Computed values

At the PBEsol level, CuAu-ordered GaAlAs2 [P-4m2] (-3.6% uniaxial strain along [001]) shows a cell volume per atom of 22 Å³ per atom.
Experiment gives YB2 (P6/mmm) at ambient pressure a volume of 11.98 Å³/atom (diffraction). At the BLYP level, AlB2-type yttrium diboride (at a pressure of 3 GPa) shows a cell volume per atom of 12 Å³ per atom.
According to PBEsol, LiBC (lithium borocarbide) [P6_3/mmc, #194] (remark: doubtful) has a lowest Γ-point phonon frequency excluding acoustic modes (imaginary reported as negative) of 178.6 1/cm and a lattice thermal conductivity κL along c at 300 K of 23.52 W/(m·K).
According to r²SCAN, NiAs-type PtSb has an elastic-constant Debye temperature TD of 202.1 K.
According to PET-OMAD-S (machine-learned potential), Zn4Li4PN3 [P-43m, #215] has a Hill shear modulus of 68.41 GPa, a Hill-averaged Young's modulus of 167.3 GPa, a highest Gamma-point phonon wavenumber of the calculated cell of 583.6 1/cm, a mixing energy relative to LiZnP and LiZnN in the F-43m structure of 95.19 meV/atom, a νH of 0.223 and a longitudinal sound velocity vl (polycrystalline) of 6.467 km s⁻¹.
At the PBEsol level, NbHfSi [P3m1, #156] (with the lattice vectors of HfMoSi) shows a phonon-limited basal-plane resistivity at 300 K of 23.51 μΩ-cm, a phonon-induced electrical resistivity in the c direction at 300 K of 41.31 μΩ-cm, an electron-phonon coupling constant λ of 0.520 and an electron MFP at 300 K of 4.502 nm.
According to PBE, Na2CuO2 [I4/mmm] has a magnetization M of 0.2 μB per atom.
According to PET-OMAD-S (machine-learned potential), Cd2CaP2 [P-3m1, #164] has an isotropic average of the lattice thermal conductivity tensor at 300 K of 3.032 W/(m·K), a κL perpendicular to c at 300 K of 3.265 W/(m·K), a lattice thermal conductivity κL along c at 300 K of 2.565 W/(m·K) and a lattice thermal conductivity (κxx + κyy + κzz)/3 at 300 K with one isotope per element of 3.071 W/(m·K).
According to rev-vdW-DF2, Ta3InC [Pm-3m] has an incompressibility of 203 GPa.
According to PBEsol, rock-salt ScS [Fm-3m] has a C44 of 35.71 GPa, a νH of 0.271, a longitudinal sound velocity vl (polycrystalline) of 7.140 km s⁻¹, a transverse sound velocity vt of the polycrystalline aggregate of 4.001 km s⁻¹ and an elastic-constant Debye temperature TD of 514.7 K.
According to PET-OMat-S (machine-learned potential), Ru2AgNi [P4/mmm, #123] has an incompressibility of 206 GPa.
According to optB88-vdW, HfWC2 [P-6m2, #187] has a density of states N(E) averaged over approximately EF ± 0.2 eV of 0.322 states/eV per atom and an average electron speed at the Fermi level of 6.958 10⁵ m/s.